Computed values

- Fe4RuV (F-43m, no. 216): r2SCAN (remark: doubtful; without LO-TO splitting) highest-frequency Γ mode without LO–TO splitting 453 cm^-1
- BeZnSe2 (Pmn21): r2SCAN static dielectric constant ε0 9
- AlHg2I4In (P1, no. 1), +2.25% biaxial (001) strain at constant perpendicular cell length: PBEsol theoretical Eg 1.6 eV
- Ag2ThBr6 (P-31m): rVV10 formation energy per atom -1.4 eV atom⁻¹
- InSb2AlP3As (Amm2): PBEsol theoretical Eg 0.0 eV
- Hf2Nb2CN (Cmmm): HSE06 formation energy per atom -0.9 eV atom⁻¹
- FeGeN2 (P63/mmc, no. 194): LDA net magnetic moment μ 0.4 μ_B/atom
- BaP2Zn2 (I4/mmm, no. 139): r2SCAN calculated density 5.153 g/cm3, mean nearest-neighbour (NN) spacing 2.652 Å, unit-cell edge length a 4.003 Å, c-axis lattice parameter 13.28 Å, average distance from the Zn site to its 4 nearest neighbors 2.466 Å [observed: a = 4.019, c = 13.228 Å (diffraction)]